DFT results

| compound | space group | system | functional | mean atomic volume [Å^3/atom] | observed |
|---|---|---|---|---|---|
| InFeZnO4 | P21/c, #14 | - | r2SCAN+U | 12 | - |
| Ni3Co3C | P-3m1, #164 | - | PBEsol | 10 | - |
| La2WO7 | P21/c, #14 | - | r2SCAN+rVV10 | 13 | - |
| K2MoO5 | P1, #1 | without spin polarization | r2SCAN+rVV10 | 16 | - |
| FePO4 | P-1, #2 | - | r2SCAN+U | 12 | FePO4 (P3121): volume 13.62 Å³/atom (173 K, diffraction) |
| VAl2O4 | I-42d, #122 | - | HSE06 | 10 | - |
| Ca4P2O | I4/mmm, #139 | - | r2SCAN | 22 | - |
| CuO | Pm-3m | - | r2SCAN+U | 10 | CuO (C2/c): volume 10.11 Å³/atom (diffraction) |